DFT results

HSE12 gives Mo substituting for Ta in TaPt9Cu2 (P4/mmm) (1 in 4) a density of states within about 0.4 eV of the Fermi energy of 0.574 states/eV per atom. optPBE-vdW predicts that the (010) surface of AgCuAl (P21/m) (8.8 Å film) has a work function of 4.71 eV. r2SCAN gives the Mn2GdSi2(100) surface (I4/mmm) (thickness t = 3.9 Å) a work function of 4.02 eV. v2-sregTM gives MoWTa2 (P4mm) a density of states within about 0.2 eV of the Fermi energy of 0.614 states/eV per atom and a Fermi velocity averaged over the Fermi surface of 6.931 10⁵ m/s. r2SCAN gives Ga incorporated on the Fe sublattice (Ga_{Fe}) in L21 Co2FeGe (1 out of 8) a unit-cell edge length a of 5.703 Å, a mean distance between the dopant and its 8 nearest neighbours of 2.491 Å and a lattice volume change on a per-atom basis of -0.029 %. OFR2 gives Ti3Nb2 (I4/mmm) (remark: doubtful: it includes the strain energy of another functional's geometry) an E_form of 0.08 eV/atom. r2SCAN0 gives zircon-type lutetium orthovanadate a calculated maximum gap around the Fermi energy of 5.513 eV and a calculated energy gap between occupied and unoccupied states of 5.513 eV. In the lab, it shows a band gap of 3.87 eV (luminescence excitation spectra). r2SCAN predicts that KCrC4H4O10 (C2/m) has a maximum spin magnetic moment on a single atom of 2.562 μ_B. SevenNet-0 (machine-learned potential) gives the Ir2O2F3(001) surface (C2/c) (thickness t = 8.1 Å) an E_surf of 0.90 J/m2. PBEsol gives Zr incorporated on the Ca sublattice (Zr_{Ca}) (site 3 of 3) in 5H-AlCaSi (P-6m2) (1 out of 15) a ΔE_sub of 0.12 eV. PBEsol+DMFT gives RhCo (I41/amd) a long-time d-shell moment in the paramagnet (maximum over sites) of 0.975 μ_B, a maximum short-time (τ = 0) d-shell moment of 1.730 μ_B and a quasiparticle mass enhancement 1/Z of 2.271. PBEsol gives a neutral Ga-on-Ge antisite (Ga_{Ge}) (site 5 of 5) in GaTi4Ge7 (C2) (relative to the pure elements, supercell of 48 atoms) a formation energy E_f of 0.03 eV.